DFT results

Q: What does PBE+D3(BJ) give for ZrMoSe₂Te₂ in No. 6 (in the unit cell of TiMoSe₂Te₂)?
A: The ⟨dNN⟩ is 2.638 Å and the average distance from the Zr site to its 6 nearest neighbors is 2.752 Å.

Q: What does HSE06@PBE give for Ga₆AlAs₆Sb in No. 8 (at a pressure of 2 GPa)?
A: The theoretical minimum direct band gap is 1.219 eV.

Q: What does r2SCAN+rVV10 give for ordered Cd₀.₅Zn₀.₅O in No. 156 (remark: doubtful: it includes the strain energy of another functional's geometry)?
A: The total energy per atom with respect to the Cm (form 1) polymorph is 18.28 meV/atom.

Q: What does HSE06@PBE give for ordered W₀.₅Mo₀.₅S₂ in No. 6 (+1% (001) biaxial strain, out-of-plane dimension fixed)?
A: The theoretical minimum direct band gap is 2.121 eV.
As measured, unstrained W0.5Mo0.5S2 (alloy, P63/mmc) has a smallest direct gap of 1.85 eV (photoluminescence).

Task: estimate the PBE+D3(BJ) result for cubic RbCdF3 in Pm-3m.
Answer: theoretical minimum direct band gap 4.511 eV

Q: What does optB88-vdW give for HfSSe in No. 156?
A: The V/N is 24.0 Å^3/atom.

Q: What does GGA-PBEsol give for Na₅LiSe₆ in No. 189 (at a pressure of 4.5 GPa)?
A: The a-axis lattice constant is 7.479 Å, the unit cell dimension c is 5.291 Å, the calculated density is 3.859 g/cm³, the ⟨dNN⟩ is 2.651 Å, the d_min(Se–first shell) is 2.481 Å and the d_max from Se to its first coordination shell is 2.889 Å.

Task: estimate the GGA-PBEsol result for BaCaTi₂O₆ in No. 123 (in the unit cell of BaSrTi₂O₆).
Answer: ⟨dNN⟩ 2.108 Å and average distance from the Ca site to its 12 nearest neighbors 2.730 Å